DFT results

Q: What does r²SCAN+rVV10 give for the (010) surface of HfSnO4 [Cmmm] (6.9 Å film)?
A: The conduction band minimum below the vacuum level is 4.6 eV.

Q: What does PBE0@PBE give for a sheet of 1T-HfS2 [P-3m1] (2 layers)?
A: The conduction band minimum below the vacuum level is 4.4 eV.

Q: What does PBEsol give for the (11-20) surface of CuPt-ordered InGaAs2 [R3m] (4.2 Å film)?
A: The conduction band minimum below the vacuum level is 3.6 eV.

Task: estimate the PBEsol+D3(BJ) result for a two-dimensional (2D) nanosheet of In4Se3S [Cm, #8] (1L) (remark: doubtful).
Answer: conduction band minimum below the vacuum level 4.5 eV

Task: estimate the LAK result for an alpha-SnS(110) slab (7.6-Å-thick slab).
Answer: conduction band minimum below the vacuum level 3.9 eV
In the lab, SnS (Pnma) shows an electron affinity of 3.65 eV (single crystal, 300 K, XPS and IPES).

Task: estimate the HSE06@PBE result for a (0001) film of Rh2S3 (about 8 Å thick).
Answer: conduction band minimum below the vacuum level 5.0 eV

Task: estimate the HSE06@PBE result for a two-dimensional (2D) nanosheet of orthorhombic SnSe [Pnma, #62] (3-layer stack) (remark: doubtful: the step to a band edge, which was taken from another method's bands, may not hold here).
Answer: conduction band minimum below the vacuum level 3.4 eV
Measurements on SnSe (orthorhombic (GeS-type, Pnma)) find an electron affinity of 4.03 eV ((100) face, photoemission plus optical absorption).

Task: estimate the LDA result for the (110) surface of rock-salt PbSe [Fm-3m] (17.4 Å film).
Answer: conduction band minimum below the vacuum level 4.2 eV
When PbSe (Fm-3m) is measured, the electron affinity is 4.2 eV.

Q: What does PBE give for a two-dimensional (2D) nanosheet of AlIn3Ga2Se6 (remark: doubtful)?
A: The conduction band minimum below the vacuum level is 4.1 eV.

Q: What does PBEsol+D3 give for Si substituting for Sb (3-fold site) in a sheet of Bi2Sb2SeTe2S3 (25% Si)?
A: The conduction band minimum below the vacuum level is 4.8 eV.

Q: What does PBEsol give for an In2PAs(110) slab [I-42d, #122] (12.9-Å-thick slab)?
A: The conduction band minimum below the vacuum level is 4.3 eV.

Q: What does rVV10 give for a HfTiO4(010) slab [P21212, #18] (7.6-Å-thick slab)?
A: The conduction band minimum below the vacuum level is 4.1 eV.